DFT results

Calculations on LiSiBO4 (space group I-4) with HSE06 hybrid DFT yield a bulk modulus K at the HSE06 level of 102 GPa, a shear modulus calculated with the HSE06 hybrid functional of 78 GPa and a Young's modulus E from the HSE06 hybrid functional of 186 GPa. With HSE06 hybrid DFT, we obtain for SrCa6O17P4 (space group R-3m) a bulk modulus K at the HSE06 level of 95 GPa, a shear modulus calculated with the HSE06 hybrid functional of 45 GPa and a Young's modulus E from the HSE06 hybrid functional of 117 GPa. Calculations on W2ScAuO8 (space group P2/c) with HSE06 hybrid DFT yield a bulk modulus K at the HSE06 level of 144 GPa, a shear modulus calculated with the HSE06 hybrid functional of 31 GPa and a Young's modulus E from the HSE06 hybrid functional of 87 GPa. Calculations on V2CaO6 (space group C2/m) with HSE06 hybrid DFT yield a bulk modulus K at the HSE06 level of 41 GPa, a shear modulus calculated with the HSE06 hybrid functional of 27 GPa and a Young's modulus E from the HSE06 hybrid functional of 66 GPa. As measured, it has a bulk modulus of 49.1 GPa (powder, high-pressure synchrotron X-ray diffraction). Calculations on Ti2Si2O7 (space group C2/m) with HSE06 hybrid DFT yield a bulk modulus K at the HSE06 level of 179 GPa, a shear modulus calculated with the HSE06 hybrid functional of 75 GPa and a Young's modulus E from the HSE06 hybrid functional of 198 GPa. With HSE06 hybrid DFT, we obtain for Ba2Ge5Si3O18 (space group P-6) a bulk modulus K at the HSE06 level of 123 GPa, a shear modulus calculated with the HSE06 hybrid functional of 61 GPa and a Young's modulus E from the HSE06 hybrid functional of 157 GPa. With HSE06 hybrid DFT, we obtain for triclinic WCuO4 (space group P-1) a bulk modulus K at the HSE06 level of 99 GPa, a shear modulus calculated with the HSE06 hybrid functional of 53 GPa and a Young's modulus E from the HSE06 hybrid functional of 135 GPa. Measurements on it find a bulk modulus of 139 GPa. Calculations on MoSr2O4 (space group Cmce) with HSE06 hybrid DFT yield a bulk modulus K at the HSE06 level of 134 GPa, a shear modulus calculated with the HSE06 hybrid functional of 55 GPa and a Young's modulus E from the HSE06 hybrid functional of 146 GPa. With HSE06 hybrid DFT, we obtain for UCdO4 (space group Cmmm) a bulk modulus K at the HSE06 level of 132 GPa, a shear modulus calculated with the HSE06 hybrid functional of 45 GPa and a Young's modulus E from the HSE06 hybrid functional of 121 GPa. Calculations on CuGd3O6 (space group P-1) with HSE06 hybrid DFT yield a bulk modulus K at the HSE06 level of 140 GPa, a shear modulus calculated with the HSE06 hybrid functional of 62 GPa and a Young's modulus E from the HSE06 hybrid functional of 162 GPa. With HSE06 hybrid DFT, we obtain for Ga2CdGeN4 (space group I-42m) a bulk modulus K at the HSE06 level of 183 GPa, a shear modulus calculated with the HSE06 hybrid functional of 95 GPa and a Young's modulus E from the HSE06 hybrid functional of 242 GPa. With HSE06 hybrid DFT, we obtain for Y2SiS (space group I41/amd) a bulk modulus K at the HSE06 level of 78 GPa, a shear modulus calculated with the HSE06 hybrid functional of 55 GPa and a Young's modulus E from the HSE06 hybrid functional of 134 GPa. Calculations on Zn2SiO4-III (space group Pnma) with HSE06 hybrid DFT yield a bulk modulus K at the HSE06 level of 91 GPa, a shear modulus calculated with the HSE06 hybrid functional of 41 GPa and a Young's modulus E from the HSE06 hybrid functional of 106 GPa. With HSE06 hybrid DFT, we obtain for Al4SiO8 (space group C2/m) a bulk modulus K at the HSE06 level of 205 GPa, a shear modulus calculated with the HSE06 hybrid functional of 119 GPa and a Young's modulus E from the HSE06 hybrid functional of 299 GPa. When Al4SiO8 (mullite, Pbam) is measured, the bulk modulus is 167.5 GPa (single crystal, 298 K, derived from single-crystal elastic constants, resonant ultrasound spectroscopy). Calculations on Cd2MgS3 (space group Cmc2_1) with HSE06 hybrid DFT yield a bulk modulus K at the HSE06 level of 59 GPa, a shear modulus calculated with the HSE06 hybrid functional of 19 GPa and a Young's modulus E from the HSE06 hybrid functional of 52 GPa. Calculations on Ta2BaO6 (space group Pbam) with HSE06 hybrid DFT yield a bulk modulus K at the HSE06 level of 134 GPa, a shear modulus calculated with the HSE06 hybrid functional of 71 GPa and a Young's modulus E from the HSE06 hybrid functional of 181 GPa. Calculations on ZnAg2SiTe4 (space group I-4) with HSE06 hybrid DFT yield a bulk modulus K at the HSE06 level of 44 GPa, a shear modulus calculated with the HSE06 hybrid functional of 18 GPa and a Young's modulus E from the HSE06 hybrid functional of 47 GPa. With HSE06 hybrid DFT, we obtain for spinel Rh2MgO4 a bulk modulus K at the HSE06 level of 196 GPa, a shear modulus calculated with the HSE06 hybrid functional of 66 GPa and a Young's modulus E from the HSE06 hybrid functional of 178 GPa. Calculations on akermanite MgCa2Si2O7 with HSE06 hybrid DFT yield a bulk modulus K at the HSE06 level of 93 GPa, a shear modulus calculated with the HSE06 hybrid functional of 36 GPa and a Young's modulus E from the HSE06 hybrid functional of 97 GPa. As measured, it has a bulk modulus of 93.5 GPa (powder, synchrotron X-ray diffraction). With HSE06 hybrid DFT, we obtain for InZnON (space group Pca2_1) a bulk modulus K at the HSE06 level of 137 GPa, a shear modulus calculated with the HSE06 hybrid functional of 52 GPa and a Young's modulus E from the HSE06 hybrid functional of 137 GPa. With HSE06 hybrid DFT, we obtain for NaBC (space group P6_3/mmc) a bulk modulus K at the HSE06 level of 145 GPa, a shear modulus calculated with the HSE06 hybrid functional of 118 GPa and a Young's modulus E from the HSE06 hybrid functional of 277 GPa. With HSE06 hybrid DFT, we obtain for BaCa6O(PO4)4 (space group R-3m) a bulk modulus K at the HSE06 level of 95 GPa, a shear modulus calculated with the HSE06 hybrid functional of 49 GPa and a Young's modulus E from the HSE06 hybrid functional of 125 GPa. Calculations on SnMgO3 (space group R3c) with HSE06 hybrid DFT yield a bulk modulus K at the HSE06 level of 179 GPa, a shear modulus calculated with the HSE06 hybrid functional of 100 GPa and a Young's modulus E from the HSE06 hybrid functional of 253 GPa. Calculations on zircon-type VLaO4 with HSE06 hybrid DFT yield a bulk modulus K at the HSE06 level of 113 GPa, a shear modulus calculated with the HSE06 hybrid functional of 37 GPa and a Young's modulus E from the HSE06 hybrid functional of 100 GPa. In experiments on VLaO4 (I41/amd), the bulk modulus is 93 GPa (nanostructure, high-pressure XRD).